First-principles data

formula	space group	experimental value	theory	remark	computed E_gap [eV]
SrCu4Si	P-6m2	-	r2SCAN	-	0.00
AuInSe2	C2/m	-	r²SCAN+rVV10	-	0.50
YSb3Se6	R3m	-	HSE06	-	0.84
InSbO₄	Cmmm, #65	-	HSE06+D3	-	2.78
MgCd₂S₃	Cmc2₁, #36	-	r²SCANh	-	3.01
Sr2Mg(BO3)2	C2/m	optical gap = 7.21 eV (single crystal, UV cut-off edge in transmission)	HSE06	-	6.53
strontianite (SrCO₃)	-	-	HSE06	-	6.45
Zr₃Al₄C₆	R3̄m, #166	-	HSE06	-	0.00
Li₂FePd₃	P4/mmm, #123	-	r2SCAN	-	0.00
CrVO4-type InPO₄	-	band gap = 4.5 eV (orthorhombic)	r²SCAN+rVV10	-	3.32
Ca8Al8O19	Cm	-	HSE06	-	4.05
Co₂FeO₄	Imma, #74	-	HSE06	-	2.27
spinel ZnGa2O4	Fd-3m	-	r²SCAN+rVV10	-	3.18
SrSc₂O₄	Cmcm, #63	-	DD-r²SCANH with spin-orbit coupling	-	5.45
Hf₃IrN	Cmcm, #63	-	HSE06	-	0.00
Ba2CaMoO6	Fm-3m	-	HSE06	-	3.48
B₆P	R3̄m, #166	band gap = 3.3 eV (300 K, indirect)	HSE06	-	3.27
TaN	P63/mmc	TaN (ε, hexagonal, P-62m): band gap = 0 eV (a metal, no gap)	r2SCAN	-	0.00
Sr₆Cu₃N₅	P4₂mc, #105	-	HSE06	-	1.48
Na₂Re₃Se₆	C2/c, #15	-	HSE06	-	2.02
UGaGe₂	P4/mmm, #123	-	r2SCAN	-	0.00
ordered CdTe₀.₈S₀.₂	I4̄, #82	-	r²SCAN+rVV10	-	1.16
Li₃Nd₃Te₂O₁₂	Ia3̄d, #230	-	r2SCAN	4f levels left out	4.12
NaLa(CO₃)₂	Pmc2₁, #26	-	r²SCAN+rVV10	-	4.83